Simulation summary

With HLE16, we obtain for GeZrF6 [Cmme] (remark: doubtful) a mean electron effective mass of 9.03 m_e. With rev-vdW-DF2, we obtain for CdI2-type VTe2 ((0001) plane strained biaxially by -3%) (remark: doubtful) a magnetocrystalline anisotropy (positive for an easy axis) of -0.149 meV/atom. With TM, we obtain for CrAu5 [Cmmm] (uniaxial [010] strain of -3.6%) a density of states within about 0.2 eV of the Fermi level of 0.399 states/eV per atom, a spin polarisation near the Fermi level of 1.65 % and a largest spin moment on one atom of 3.685 μB. With LDA, we obtain for Ge2SnS3 [P-3m1] a calculated band gap of 0.00 eV. With r2SCAN, we obtain for Mn2IrCo2PdGa2 [P-4m2] ((001) plane strained biaxially by +2.4%) a density of states within about 0.2 eV of the Fermi level of 0.365 states/eV per atom, a spin polarisation near the Fermi level of 9.87 %, a largest spin moment on one atom of 3.605 μB, an energy relative to the unstrained cell of 9.672 meV/atom and a mean in-plane stress, positive in tension of 4.983 GPa. With AM05, we obtain for PbAl2O4 [P2_1/m] a hole mass (harmonic mean over directions) of 0.833 m_e. With HSE06, we obtain for K2NaUBr6 [Fm-3m] a net magnetic moment of 0.30 μB/atom. Experimentally, unstrained ZnAl2O4 (Fd-3m) has a volume of 9.44 Å³/atom (diffraction). With PET-OMat-S (machine-learned potential), we obtain for ZnAl2O4 spinel [Fd-3m] (+1% uniaxial strain along [110]) a volume of 9.8 Å³/atom. Calculations on Cd5OTe4 [I-4m2] with r2SCAN yield a bulk modulus of 48 GPa. Calculations on CuMnGaS3 [P1] (spins 90° spiral) with PBEsol+U yield a largest spin moment on one atom of 4.178 μB and an energy relative to the parallel start of -3.043 meV per Mn atom. With PBEsol, we obtain for Pt2NiAl3 [R3m] a formation energy of -0.63 eV/atom. Calculations on RuCu8 [I4/mmm] with r2SCAN yield a density of 9.530 g/cm³, a mean distance to the nearest neighbour of 2.522 Å, a lattice constant a of 7.653 Å, a lattice constant c of 3.626 Å and a mean distance from the Ru site to its 12 nearest neighbours of 2.575 Å.